beta-LiAl (space group Fd-3m) | DFT-PBE | D(E) averaged from about 0.4 eV below to about 0.4 eV above EF 0.180 states/eV per atom
antifluorite potassium selenide, at 3 GPa | DFT-PBE | atomic volume 34 A^3/atom; vs experiment: K2Se (Fm-3m) at ambient pressure: volume 37.69 Å³/atom (diffraction)
hcp sodium | DFT-PBE | atomic volume 38 A^3/atom; vs experiment: volume 37.81 Å³/atom (5 K, diffraction)
zinc-blende cadmium telluride (space group F4̄3m), biaxially strained by +1.5% in the (001) plane | DFT-PBEsol | energy relative to the unstrained structure 1.773 meV/atom | average in-plane stress (σxx + σyy)/2 (tensile > 0) 0.595 GPa
RhCuAl2 (space group P4/mmm) | PET-OMat-S (machine-learned potential) | atomic volume 13 A^3/atom
Nb₂RuCu intermetallic (space group I4/mmm) | DFT-PBEsol | resistivity ρ at 300 K 31 micro-ohm cm
chalcopyrite lithium gallium telluride | HSE06@PBE | calculated energy band gap 2.4 eV; vs experiment: band gap 2.41 eV
face-centered cubic palladium, at 5 GPa | DFT-r2SCAN | resistivity ρ at 300 K 9 micro-ohm cm; vs experiment: Pd (Fm-3m) at ambient pressure: resistivity 10.7 μΩ cm (293 K)